Computed values

orthorhombic BaZnTe2O7 in Ama2 by r²SCAN -> calculated VBM–CBM gap 2.44 eV
CaTiF<sub>6</sub> in Fm-3m by r²SCAN -> volume 17.4 A^3/atom; vs experimental value: CaTiF6 (R-3m): volume = 16.99 Å³/atom (diffraction)
wurtzite MgSe in P6<sub>3</sub>mc by Boltzmann equation in r²SCAN -> relative coherence contribution to the lattice thermal conductivity at 300 K (BTE, r2SCAN) 0.15 %, max/min LTC anisotropy at 300 K (DFT-r2SCAN + BTE) 1.17, lowest principal lattice thermal conductivity at 300 K from the phonon Boltzmann equation with r2SCAN force constants 23.56 W m-1 K-1, mean fractional phonon linewidth at T = 300 K from r²SCAN Boltzmann transport calculations 0.74 %, r²SCAN-calculated mean κ<sub>ph</sub> at 300 K 24.91 W m-1 K-1
ordered AgIn<sub>0.5</sub>Ga<sub>0.5</sub>Te<sub>2</sub> in I-4 by DD-RSH-CAM with spin-orbit coupling -> calculated VBM–CBM gap 1.18 eV; vs experimental value: AgIn0.5Ga0.5Te2 (alloy, I-42d): band gap = 1.16 eV (film, 295 K, optical absorption edge)